Task: estimate the PBEsol result for a L12 NbZn3(111) slab (6.8 Å film) (remark: doubtful: it includes the strain energy of another functional's geometry).
Answer: surface energy γ 2.1 J m⁻²

Q: What does r2SCAN+D3(BJ)-ATM give for a sheet of H2ZnO2 (space group P-3m1) (1 layer)?
A: The cleavage energy is 0.6 J m⁻².

Q: What does r2SCAN+rVV10 give for a CoAuSi2(100) slab (space group Pmn21) (7.0 Å film)?
A: The surface energy γ is 1.7 J m⁻².

Q: What does SevenNet-l3i5 (machine-learned potential) give for SrCaIr2O6 (space group Amm2)?
A: The bulk modulus B is 148 GPa.

Task: estimate the PET-MAD-S 1.6 (machine-learned potential) result for the (10-10) surface of TiMoN2 (space group P-3m1) (9.8 Å film).
Answer: surface energy γ 1.9 J m⁻²

Q: What does PBEsol give for SrAu5 (space group P6/mmm)?
A: The volume per atom is 21 Å³/atom.
In the lab, SrAu5 (P6/mmm) shows a volume of 21.10 Å³/atom (diffraction).

Q: What does PW91 give for a cadmium germanium nitride(11-20) slab (space group P3m1) (8.2 Å film) (remark: doubtful: the gap is so narrow that the bands may be crossed or inverted)?
A: The calculated band gap Eg is 0.1 eV.

Task: estimate the PBE result for W2MoSi6 (space group Fmmm) (remark: doubtful).
Answer: DOS within ~0.2 eV of EF 0.080 states/eV per atom

Q: What does PBEsol give for ordered Hf0.25Zr0.75O2 (space group I-42m)?
A: The mass per unit volume is 7.272 g/cm^3, the mean distance to the closest neighbouring atom is 2.072 angstrom, the lattice constant a is 5.062 angstrom, the cell length c is 10.34 angstrom, the average distance d_avg from Hf to the 4 nearest atoms is 2.070 angstrom and the average distance d_avg from Zr to the 4 nearest atoms is 2.072 angstrom.

Task: estimate the PBE result for cubic SrTiO3 (space group Pm-3m).
Answer: calculated largest energy gap near the Fermi level 1.891 eV and calculated energy separation between the highest filled and lowest empty states 1.891 eV
Experiment gives it a band gap of 3.2 eV (powder, photoelectrochemical photocurrent spectrum).

Q: What does LDA give for an ordered AlP0.5As0.5(11-20) slab (space group R3m) (11.8 Å film)?
A: The calculated lowest direct bandgap is 1.426 eV.

Q: What does r2SCAN+D3(BJ) give for the V(Zr)^{0} defect in zirconium trichloride (space group P63/mcm) (24-atom cell)?
A: The DOS within ~0.4 eV of EF is 0.008 states/eV per atom.

Task: estimate the r²SCAN result for a thin (11-20)-oriented layer of VTaC2 (about 9 Å thick ({110} on the underlying cubic axes)).
Answer: E_vac − EF 4.1 eV

Q: What does PBE+D3(BJ) give for VTaSe4 (space group P-6m2) (under -0.8% of biaxial strain in the (0001) plane)?
A: The lattice constant a is 3.348 angstrom and the cell length c is 12.13 angstrom.

Task: estimate the PBEsol result for pyrochlore lanthanum zirconate.
Answer: lattice constant a 10.74 angstrom, mass per unit volume 6.141 g/cm^3, mean distance to the closest neighbouring atom 2.159 angstrom and average distance d_avg from La to the 8 nearest atoms 2.540 angstrom
As measured, it has a = 10.786 Å (pyrochlore, single crystal, X-ray diffraction) and a density of 5940 kg/m³, or 5.94 g/cm³.

Q: What does PBE give for Al8C3Ge3 (space group Cm)?
A: The ΔHf is 0.1 eV/atom.

Q: What does LDA give for the (11-20) surface of Al3P2As (space group P3m1) (3.9 Å film)?
A: The E_vac − E_CBM is 4.0 eV.

Task: estimate the r2SCAN+rVV10 result for Sb4SeS3Te2 (space group Pm).
Answer: volume per atom 28 Å³/atom

Task: estimate the PBEsol result for the V(C)^{0} defect (site 2 of 4) in ordered Ge0.5Si2Sn0.5C2 (space group Cm) (30-atom cell).
Answer: DOS within ~0.4 eV of EF 0.264 states/eV per atom

Task: estimate the PBE result for ScYO3 (space group R32) (remark: doubtful: it includes the strain energy of another functional's geometry).
Answer: ΔHf -3.5 eV/atom

Q: What does r²SCAN give for a (100) slab of guanajuatite (bismuth selenide) (5.8 Å film) (remark: doubtful: it includes the strain energy of another functional's geometry)?
A: The surface energy γ is 0.1 J m⁻².

Task: estimate the PBE+D3(BJ) result for ordered BiSbTe2.5Se0.5 (space group Pm).
Answer: enthalpy of mixing ΔH_mix from the R3m end members BiSbTe3 and BiSbSe3 5.277 meV atom⁻¹

Task: estimate the PBEsol result for ZrTiGe2Si2 (space group C2).
Answer: volume per atom 16 Å³/atom

Q: What does LDA give for ilmenite magnesium metastannate?
A: The calculated band gap Eg is 2.9 eV.
Measurements on MgSnO3 (phase not stated) find an optical gap of 3.38 eV (film, direct allowed, spray-deposited from 1:1 Mg:Sn solution, annealed at 500 C, Tauc plot).

Task: estimate the r²SCAN result for an ultrathin sheet of niobium dioxide (space group P63/mmc) (2 layers).
Answer: E_vac − EF 7.2 eV

Q: What does PBEsol give for Ti3InO6 (space group R3)?
A: The mass per unit volume is 5.380 g/cm^3, the mean distance to the closest neighbouring atom is 1.999 angstrom, the lattice constant a is 5.195 angstrom, the cell length c is 14.04 angstrom, the average distance d_avg from In to the 6 nearest atoms is 2.219 angstrom and the average distance d_avg from Ti to the 6 nearest atoms is 2.044 angstrom.

Task: estimate the PBEsol result for the V(Ir)^{0} defect (site 2 of 2) in iridium oxide (space group Cmmm) (under +1% of biaxial strain in the (110) plane, 24-atom cell, O-rich).
Answer: formation enthalpy 0.8 eV

Task: estimate the r2SCAN+rVV10 result for Janus SnSSe.
Answer: volume per atom 25 Å³/atom

Task: estimate the r2SCAN+D3(BJ) result for NbMoS2Se2 (space group Pm).
Answer: average distance d_avg from Mo to the 6 nearest atoms 2.480 angstrom

Q: What does PBEsol give for hafnium nitride (space group Immm)?
A: The volume per atom is 11 Å³/atom.
Measurements on HfN (Fm-3m) find a volume of 11.53 Å³/atom (diffraction).

Q: What does PBE+D3(BJ) give for an ultrathin sheet of Bi2In2As3Br3 (space group Cm) (3 layers) (remark: doubtful)?
A: The E_vac − EF is 5.3 eV.

Task: estimate the vdW-DF result for an ordered Ga0.8Al0.2As(010) slab (space group Cm) (8.2 Å film) (remark: doubtful: it includes the strain energy of another functional's geometry).
Answer: surface energy γ 0.6 J m⁻²